formula; space group; system; theory; remark; result; measured
BaZnAsI; R-3m; -; PBEsol+D3(BJ); -; lowest zone-centre optic mode frequency (negative when imaginary) 27.91 cm^-1; -
AuO3Sc; Cmmm; -; DFT (PBEsol); -; B0 156 GPa; -
AlPt3; Pm-3m; -3.6% isotropic strain within the (001) plane; DFT-LDA; -; volume 13.7 Å³ per atom; -
GdSnN; P4/nmm; -; DFT (PBEsol); -; heat of formation -0.84 eV/atom; -
Ag2S; Cmcm; -; DFT (PBEsol); -; volume 19.4 Å³ per atom; Ag2S (P21/c): volume 18.95 Å³/atom (diffraction)
Al4AsPSb2; I-42m; -; MACE-MPA-0 (machine-learned potential); -; heat of formation -0.31 eV/atom; -
GaMnPtRh; F-43m; -; HSE06 hybrid DFT; doubtful: the cell is unstable against strain in DFT; B0 181 GPa; -
AuSnZr6; Pm-3; -; HSE06 hybrid DFT; -; calculated band gap Eg 0.00 eV; -
CsRbIn2Br6; Cm; -; optB86b-vdW; doubtful: it includes the strain energy of another functional's geometry; energy of mixing ΔE_mix (reference states: CsInBr3 and RbInBr3, both in space group Imm2) 0.664 meV per atom; -
AlN4Sc2Y; P4mm; -; RPA@r²SCAN; -; heat of formation -1.68 eV/atom; -
Al2GaV3Zn6; C2/m; -; r²SCAN+SOC; -; volume 13.7 Å³ per atom; -
Ge5N8Si; F-43m; -; DFT-LDA; -; "mean electronic dielectric constant ε∞ 6.485; directionally averaged long-wavelength refractive index 2.547; ne − no 0.000"; -